Calculated properties

Formula & Symmetry & System & Theory & Remark & Result & expt. \\
\hline
Mg$_2$Pd$_5$Ag$_3$Au$_2$ & Cm & 2.5 GPa & DFT (r2SCAN) & - & lattice constant a 11.93 Å; lattice constant b 4.028 Å; lattice constant c 8.838 Å; density 11.35 g/cm³; mean distance to the nearest neighbour 2.769 Å; shortest distance from Au to its first shell of neighbours 2.766 Å & - \\
U2NBiS2 & P-4m2 & - & SOGGA & - & net moment 0.79 μB per atom & - \\
Cu$_3$Al & Pmmn & - & SevenNet-0 (machine-learned potential) & - & volume 12.4 Å³ per atom & - \\
SrZrSe$_3$ & Pnma & -0.5% [001] uniaxial strain & hybrid DFT (HSE06) & - & calculated band gap 0.91 eV & - \\
CaIrO3-type Al$_2$O$_3$ & - & - & evGW0@r²SCAN & - & calculated band gap 7.59 eV & Al2O3 (R-3c): band gap 9.0 eV \\
Cu2Ge & Pnma & - & r²SCAN+rVV10 & doubtful: it includes the strain energy of another functional's geometry & energy relative to the Fm-3m structure -61.50 meV/atom & - \\
Sb$_4$Te$_3$ & R$\bar{3}$m & - & DFT (LDA) & - & energy of formation -0.08 eV per atom & - \\
Mg$_3$GaSn$_4$ & Pmmm & - & SCAN & - & density of states within about 0.2 eV of the Fermi level 0.413 states/eV per atom & - \\
Al$_7$P$_2$N$_3$Sb$_2$ & Cm & - & PET-MAD-S 1.6 (machine-learned potential) & - & energy of formation -0.61 eV per atom & - \\
BaSr3SeTe3 & Amm2 & +2% biaxial strain in the (010) plane, other dimensions held & GLLB-SC & - & hole mass (harmonic mean over directions) 0.493 m_e & - \\
ordered MgP$_{0.5}$Sb$_{1.5}$ & Cmc2$_1$ & - & PBE0 & - & volume 30.9 Å³ per atom & - \\
Ta$_3$NiGe$_2$Si$_2$ & Pmm2 & - & WC & - & density of states within about 0.2 eV of the Fermi level 0.378 states/eV per atom & - \\
TaRhCo$_2$ & P4/mmm & - & DFT-PBEsol & - & density of states within about 0.2 eV of the Fermi level 0.847 states/eV per atom; mean Fermi velocity 3.113 10⁵ m/s; shear modulus (Hill average) 152.6 GPa; Young's modulus (Hill average) 387.2 GPa; elastic constant C11 428.3 GPa; elastic constant C12 222.9 GPa & - \\
Bi6O8Se & R-3 & on the lattice of Bi6O8S & LAK & doubtful & hole mass (harmonic mean over directions) 1.995 m_e & - \\
SrLu2HfO6 & R-3 & on the lattice of SrLa2HfO6 & hybrid DFT (HSE06) & - & bulk modulus 86 GPa & - \\
Na2CrO4 & R-3 & -1% biaxial strain in the (0001) plane & DFT (r2SCAN) & without LO-TO splitting & top optical phonon 976 cm⁻¹ & - \\
Cu2CoAl4 & P4/mmm & - & WC & - & energy of formation -0.28 eV per atom & - \\
GdInS$_2$ & R$\bar{3}$m & - & PBEsol+SOC & - & net moment 1.74 μB per atom & - \\
Pb3TaZr2O9 & P-3m1 & - & DFT (r2SCAN) & - & volume 14.1 Å³ per atom & - \\
ScBi3Ru2O9 & C2/m & at 15 GPa & PBEsol+DMFT & - & largest lasting moment of a d shell in the paramagnet 0.586 μB; largest instantaneous moment of a d shell 1.408 μB; mass enhancement of the quasiparticles 1.923 & - \\
Y$_5$Ti$_3$N$_8$ & R$\bar{3}$m & uniaxial ε_[1$\bar{1}$00] = +1.6%, ε$_⊥$ = 0 & r²SCAN+SOC & - & density of states within about 0.4 eV of the Fermi level 0.287 states/eV per atom & - \\
W4Ni & I4/m & -2% biaxial strain in the (001) plane & MACE-MPA-0 (machine-learned potential) & - & volume 14.9 Å³ per atom & - \\
CoCu3 & Cmcm & spins parallel & DFT-PBEsol & - & lattice constant a 7.212 Å; lattice constant b 7.020 Å; lattice constant c 3.523 Å; density 9.294 g/cm³; mean distance to the nearest neighbour 2.438 Å & - \\
Hf3TiAu6 & Amm2 & - & DFT (r2SCAN) & - & energy of formation -0.54 eV per atom & - \\
ZnGeP$_2$ & Aem2 & - & hybrid DFT (HSE06) & - & calculated smallest direct gap 1.030 eV & ZnGeP2 (I-42d): smallest direct gap 2.39 eV (300 K, reflectance spectra) \\
Pb4SnSe5 & R-3m & - & hybrid DFT (HSE06) & - & calculated band gap 0.56 eV & - \\
TaNbNiAl & F$\bar{4}$3m & - & rMS-RPBEl & - & density of states within about 0.2 eV of the Fermi level 1.423 states/eV per atom; mean Fermi velocity 2.166 10⁵ m/s & - \\
Mo$_2$P & I4/mcm & - & PET-OMAD-S (machine-learned potential) & - & bulk modulus 254 GPa & - \\
CoIr & P3m1 & - & hybrid DFT (HSE06) & - & calculated band gap 0.00 eV & - \\
MgCdHg2Se4 & Pmm2 & - & DFT-PBEsol & - & energy of formation -0.53 eV per atom & - \\
ZnGa$_2$SiO$_6$ & P$\bar{6}$m2 & 4 GPa & hybrid DFT (HSE06) & - & calculated smallest direct gap 0.343 eV & - \\
NaGaS$_2$ & I$\bar{4}$2d & - & PET-OMAD-S (machine-learned potential) & - & elastic constant C44 20.43 GPa; Poisson's ratio (Hill average) 0.322; longitudinal speed of sound in a polycrystal 4.291 km/s; transverse speed of sound in a polycrystal 2.197 km/s; elastic Debye temperature 259.2 K & - \\